Simulation summary

Formula	Symmetry	System	Functional	Remark	Result	observed
Tl3VS4	I-43m	-	LDA	-	calculated minimum vertical gap between the valence and conduction bands 1.77 eV	band gap 1.76 eV (cubic, photoconductivity)
V2AlC MAX phase	P63/mmc	-	SCAN	-	longitudinal elastic wave velocity 8.64 km/s; transverse sound velocity 5.25 km/s; TD 758 K	longitudinal speed of sound 7.989 km/s (polycrystal, ultrasonic speeds of sound), transverse speed of sound 4.91 km/s (by ultrasonic pulse echo, on a polycrystal), Debye temperature 681 K (211 MAX phase, calorimetric)
3C-SiC	F-43m	-	r²SCAN0	-	elastic stiffness coefficient c33 435 GPa; elastic stiffness coefficient c44 274 GPa; elastic stiffness coefficient c66 274 GPa	C44 256 GPa (zinc blende (3C, beta), quoted earlier experiment)
C15 CaAl2	-	-	RPBE	-	elastic stiffness coefficient c33 105 GPa; elastic stiffness coefficient c44 37.7 GPa; elastic stiffness coefficient c66 37.7 GPa	-
orthorhombic BaBr2	Pnma	-	PET-OMat (a learned potential that was trained on PBE), at its own relaxed structure and not DFT's	-	enthalpy of formation -2.23 eV per atom	formation enthalpy -755 kJ/mol (298 K)
K2ReH9	P-62m	r2SCAN-optimized structure	CAM-B3LYP	-	calculated minimum vertical gap between the valence and conduction bands 9.57 eV	-
CuSiO3·H2O	R-3	-	r²SCAN+D4	-	effective isotropic shear modulus μ 43.8 GPa; polycrystalline elastic modulus E 115 GPa; ν (polycrystalline) 0.309; elastic stiffness coefficient c11 160 GPa; elastic stiffness coefficient c12 75.1 GPa; elastic stiffness coefficient c13 63.3 GPa	-
fluorite-type YH2	-	-	MACE-MPA-0 (a learned potential that was trained on PBE), at its own relaxed structure and not DFT's	-	mean atomic volume 11.9 Å³/atom	volume 12.02 Å³/atom (diffraction)
corundum-type Mg4Ta2O9	P-3c1	-	PBEsol	-	enthalpy of formation -2.89 eV per atom	-
HgCl2	Pnma	r2SCAN+rVV10 optimized structure	evGW0	-	calculated energy gap 5.50 eV	optical gap 4.45 eV (300 K, optical absorption edge)
L21 Rh2MnGe	-	-	r²SCAN+rVV10	-	enthalpy of formation -0.60 eV per atom	-
Cs2W3O9(TeO3)	P63	-	RPBE	it relaxed far from the starting structure	ε_inf 3.94	-